DFT results

| Crystal | Space group | Case | Functional | Atomic volume [Å^3/atom] | experimental value |
|---|---|---|---|---|---|
| hexagonal iron germanide | - | -2.4% strain applied along the [1-100] axis | DFT-PBEsol | 13.7 | unstrained FeGe (P213): volume = 12.89 Å³/atom (diffraction) |
| SrRhO6I | P312 | - | DFT-r2SCAN | 14.0 | - |
| ordered Al₀.₂₅In₀.₇₅P₀.₇₅Sb₀.₂₅ | No. 6 | - | DFT-r2SCAN | 26.4 | - |
| KLaTe₂ | No. 166 | - | PET-MAD-S 1.6 (machine-learned potential) | 39.0 | volume = 38.36 Å³/atom (diffraction) |